DFT results

[TPSS] CuCo5 in P2/m: density of states N(E) averaged over approximately E_F ± 0.2 eV = 0.977 states/eV per atom, DOS spin polarization near E_F = -68.98 %, highest spin magnetic moment among all atomic sites = 1.645 μ_B
[TASK] fluorite-type SiO2 in Fm-3m: computed band gap = 3.76 eV [measured: SiO2 (phase not stated): band gap = 8.8 eV (approximate value)]
[optB88-vdW] GeFBr in C2/m: harmonic average of the effective mass of holes over crystal directions = 0.939 m0
[GW (G0W0@r2SCAN)] ordered NaSe0.5S0.5 in P6_3mc, (10-10) in-plane biaxial strain of +1.6%: computed band gap = 2.69 eV
[r2SCAN meta-GGA] Cd2Pd5Mg in I4/mmm: volumetric mass density = 10.09 g/cm³, mean nearest-neighbour (NN) spacing = 2.753 Å, a-axis lattice constant = 4.274 Å, c lattice constant = 14.07 Å, average nearest-neighbor distance at the 12-coordinate Cd site = 2.871 Å
[vdW-DF-cx] W3Si2 in P4/mbm, (001) in-plane biaxial strain of +2%: density of states N(E) averaged over approximately E_F ± 0.2 eV = 0.525 states/eV per atom
[SCAN] Nb3Si2 in P4/mbm, at a pressure of 10 GPa (remark: doubtful: the average over energy may be far from the value at the Fermi level itself, and can even change the other way): density of states N(E) averaged over approximately E_F ± 0.2 eV = 0.614 states/eV per atom
[HSE06+D3] C16H24I4CuN2 in C2: computed band gap = 1.52 eV
[rVV10] Co3Mo in P-6m2: E_f = 0.18 eV/atom [measured: Co3Mo (P63/mmc): formation enthalpy = -21.2 kJ/mol (298 K, solid-electrolyte emf data)]
[r2SCAN meta-GGA] defect pyrochlore SnPbO3, at a pressure of 4 GPa: a-axis lattice constant = 10.53 Å, volumetric mass density = 8.520 g/cm³, mean nearest-neighbour (NN) spacing = 2.152 Å, shortest O–X distance (X in the first shell) = 2.046 Å, first-shell O bond distance (max.) = 2.046 Å, volumetric strain = -2.692 % [measured: SnPbO3 (phase not stated) at ambient pressure: density = 8.1 g/cm³; SnPbO3 (Fd-3m) at ambient pressure: a = 10.719 Å (diffraction)]
[MACE-MPA-0 (machine-learned potential)] InB4PSb4 in I-4: E_f = 0.31 eV/atom
[DFT-LDA] AuNCO in Pm (remark: doubtful: it relaxed to a cell whose proportions differ from the given one's by over 8%): average volume per atom = 13.1 Å^3/atom
[r2SCAN-L] Ag3NiBa2Si2 in P3m1, at a pressure of 6 GPa: computed band gap = 0.00 eV
[PET-OMat-S (machine-learned potential)] Zn2CoMn in P4/mmm: E_f = -0.03 eV/atom
[PBEsol+DMFT] Co2Ag3Cu3 in Amm2: maximum long-time d-shell magnetic moment in the paramagnetic phase = 1.285 μ_B, instantaneous d-shell moment (maximum over sites) = 1.706 μ_B, quasiparticle mass enhancement = 3.617
[DFT (PBEsol)] Pd2Co3Si5 in P4/mmm: density of states N(E) averaged over approximately E_F ± 0.2 eV = 0.726 states/eV per atom, polycrystalline shear modulus in the Voigt-Reuss-Hill approximation = 38.02 GPa, Young's modulus (Voigt–Reuss–Hill average) = 107.6 GPa, single-crystal elastic constant C11 = 252.7 GPa, single-crystal elastic constant C12 = 186.1 GPa, single-crystal elastic constant C13 = 191.9 GPa